Computed values

compound; symmetry; system; method; remark; IP [eV]; experimental value
NaYbS2; R-3m; (11-20) surface, 5.8 Å film; HSE06; 4f levels left out; 5.21; -
chalcopyrite CGSe (110); -; 5.9 Å film; PBEsol; -; 5.32; -
GeAsSe; -; neutral selenium-on-germanium antisite defect (SeGe) (site 1 of 2) in a sheet, 24-atom cell; PBE; doubtful; 5.01; -
InGaAlN3 (001); P2_1; 14.7 Å film; rVV10; -; 6.29; -
chalcopyrite copper indium selenide (110); -; 6.2 Å film; PBE+D3; -; 5.14; CuInSe2 (I-42d): ionisation energy 5.65 eV (single crystal, (011) face, photoelectron spectroscopy)
Na3HF2 (001); C2/m; 6.3 Å film; HSE06@PBE; -; 5.64; -
Mg4I3Br5; -; sheet; PBE+D3(BJ); -; 6.30; -
ThSiO4 (thorium(IV) silicate); I4_1/amd; (110) slab, 10.1 Å film; LDA; -; 7.31; -
Sc3In2N5; I4/mmm; (110) surface, 6.9 Å film; PBE; -; 4.11; -
zinc blende boron monophosphide (110); F-43m; 12.8 Å film; HSE06; -; 5.98; -
Ga2AlPAs2; P3m1; (11-20) surface, 6.0 Å film; PBE0@PBE; -; 6.03; -
rock-salt SrO; Fm-3m; (110) surface, 9.1 Å film; PBEsol; -; 3.10; -